Simulation summary

| formula | method | theoretical band gap [eV] | experiment |
|---|---|---|---|
| ε-InSe | GW (G0W0@PBE) | 0.82 | band gap = 1.31 eV (4 K, near-band-edge photoluminescence peak) |